First-principles data

DFT-PBE gives NaBH4 in R-3m a formation energy of -0.3 eV per atom. Experiment gives NaBH4 (Fm-3m) a formation enthalpy of -188.6 kJ/mol (298 K).
DFT (r2SCAN) predicts that CsRuO4 in Pnma has a theoretical minimum direct band gap of 0.26 eV.
r²SCAN linear response, Monte Carlo predicts that Sr2NbHO3 in Immm has a T_N (linear response) of 351 K.
DFT-PBE predicts that Sc4Rh3Ge4 in C2/m has a crystal density of 6.81 g/cc, an E_compound − E_competing phases of 26 meV per atom, an atomisation energy per atom of 5.35 eV per atom and a total DOS at the Fermi energy of 0.68 per eV per atom.
hybrid DFT (HSE06) predicts that Li2HfN2 in P-3m1 has a net magnetic moment μ of 0.0 μ_B/atom.
r²SCAN+rVV10 predicts that BeSc2CS2 in R3m has a net magnetic moment μ of 0.0 μ_B/atom.
hybrid DFT (HSE06) predicts that Sn2GeSi in I-42d has a theoretical minimum direct band gap of 0.59 eV.
DFT (r2SCAN) gives Rb2NaPbF6 in Fm-3m a theoretical minimum direct band gap of 0.66 eV.
DFT (r2SCAN) predicts that Be2NbN3 in Cc has a formation energy of -1.1 eV per atom.
DFT-PBEsol predicts that LiMnO2 in P21/c has a net magnetic moment μ of 0.0 μ_B/atom.
r²SCAN+U predicts that Hg2FeWO6 in C2/m has a theoretical minimum direct band gap of 2.38 eV.
hybrid DFT (HSE06) predicts that InAlI4 in I41/a has a theoretical minimum direct band gap of 3.26 eV.
DFT (r2SCAN) gives Mg2SiO4 in Pmma a net magnetic moment μ of 0.0 μ_B/atom.
r²SCAN fit to orders, Monte Carlo gives CrRuP in Pnma (transition: Néel) a Néel temperature from energy mapping of 950 K.
DFT (r2SCAN) predicts that Na3Co2AlO6 in C2/m has a net magnetic moment μ of 0.0 μ_B/atom.
DFT-PBE gives FeF2 in Pbcn a crystal density of 4.32 g/cc, an E_compound − E_competing phases of 47 meV per atom and an atomisation energy per atom of 4.31 eV per atom. Experiment gives FeF2 (P42/mnm) a cohesive energy of 4.29 eV per atom (heats of formation). Experiment gives FeF2 (rutile, P42/mnm) a density of 4.28 g/cm³.
the Bethe-Salpeter equation (on r²SCAN's bands, from HSE06's gap) predicts that Sr3BiO3I3 in P21/m (gap: HSE06) has an excitation energy of the lowest bright exciton (using the HSE06 band gap) of 4.09 eV.
DFT (r2SCAN) predicts that RhSb in Pnma (no spin) has a crystal density of 10.01 g/cc, an atomisation energy per atom of 4.52 eV per atom and a total DOS at the Fermi energy of 0.37 per eV per atom. In experiments on RhSb (Pnma), the density is 10.27 g/cm³ (X-ray density).
DFT-PBE gives MnIr2 in Pnma a volume of 14 Å³/atom.
HSEsol gives Fr2HfCl6 in P-3m1 a theoretical energy gap of 5.5 eV.
DFT-PBE predicts that TaNi8 in I4/mmm has a formation energy of -0.2 eV per atom.
r²SCAN+rVV10 predicts that TlBaBiSnTe5 in Cmc21 has a shear modulus G of 12 GPa and a modulus of elasticity of 32 GPa.
PBE0 gives CaIrO3-type MgGeO3 a volume of 9 Å³/atom. Measurements on MgGeO3 (C2/c) find a volume of 10.88 Å³/atom (293 K, diffraction).
DFT-PBE gives Li3Sn in Fm-3m a formation energy of -0.4 eV per atom.
r²SCAN+rVV10 gives FeBrCl2 in C2/m a theoretical minimum direct band gap of 1.08 eV.
r²SCAN+U gives Fe3SbAs2O12 in P2/c a formation energy of -1.6 eV per atom.
hybrid DFT (HSE06) gives Rb2MgSnO4 in Pnnm a theoretical minimum direct band gap of 4.48 eV.
DFT-PBE predicts that PrBeB in P63/mmc has a volume of 16 Å³/atom.
DFT (r2SCAN) gives BaSc2O4 in C2/c a formation energy of -3.6 eV per atom.
DFT (r2SCAN) predicts that KAlSiS4 in P422 has a formation energy of -1.2 eV per atom.
r²SCAN+D4 predicts that C3H4O2Se in P21 has a theoretical energy gap of 2.6 eV.
DFT (r2SCAN) gives UCoB4 in Pbam (treated as non-magnetic) a crystal density of 10.12 g/cc, an atomisation energy per atom of 6.28 eV per atom and a total DOS at the Fermi energy of 0.885 per eV per atom.